DFT results

compound & symmetry & case & theory & volume per atom [Å³ per atom] & experimental value \\
\hline
LaFeSnN & P4/nmm & spins alternating (100) planes & PBEsol & 18 & - \\
RuCuAl4 & C2/m & +3% uniaxial strain along [100] & r²SCAN & 14 & - \\
PdAs₂F₁₂ & P1̄ & - & rev-vdW-DF2 & 14 & - \\
NpSn₃ & Pm3̄m & - & r²SCAN & 26 & volume 24.77 Å³/atom (diffraction) \\
ordered Si₀.₄Ge₀.₆ & R3m & - & PBEsol & 22 & - \\
ordered Hf₀.₂₅Zr₁.₇₅BN & Cm & - & PBEsol & 13 & - \\
ordered Hf₀.₅Zr₀.₅Pt₆In & I4/mmm & +4.5% biaxial strain in the (110) plane & HSE12s & 17 & - \\
Fr₄NaAg₃S₄ & C2/m & at 1 GPa & PET-MAD-S 1.6 (machine-learned potential) & 34 & - \\
K₄WO₅ & I4 & +1% biaxial strain in the (110) plane & PBEsol+D3(BJ)-ATM & 17 & - \\
orpiment (As2S3) & P21/c & - & rev-vdW-DF2 & 23 & volume 23.38 Å³/atom (diffraction) \\
TiW₂NiSi₄ & Pm & +2.4% uniaxial strain along [010] & PBEsol & 14 & - \\
Zr₂TiS₄Se₂ & P3m1 & - & HSE06+D3 & 23 & - \\
InGa₃PNBi₂ & Pmm2 & - & r²SCAN & 24 & - \\
SnSbSe2 & P21/m & -0.5% biaxial strain in the (001) plane & SevenNet-l3i5 (machine-learned potential) & 29 & - \\
ordered NiBr₀.₅Cl₁.₅ & P1̄ & P-1 order with 50% unlike pairs & r2SCAN+rVV10 & 21 & - \\
In₅N₂P₂Sb & R3m & at 1 GPa & PBEsol & 22 & - \\
C₂Cl₁₆Si₆ & P1̄ & at 4.5 GPa & HSE06+D3 & 21 & - \\
Cd₆Cu & R3̄ & - & r²SCAN & 21 & - \\
CsAlTe₂ & Immm & at 8 GPa & MACE-MPA-0 (machine-learned potential) & 31 & - \\
Ca₂AlNS₂ & Cmc2₁ & - & HSE06 & 21 & - \\
LiHf₂Cl₆ & P3̄1m & - & OFR2 & 21 & - \\
Cu₂ZnZrSe₄ & Fmm2 & - & PBEsol & 23 & - \\
Ru₂Al₃ & I4/mmm & - & PBEsol & 13 & - \\
ScAg₂O₄ & I4₁/a & -2% biaxial strain in the (001) plane & PBEsol & 11 & - \\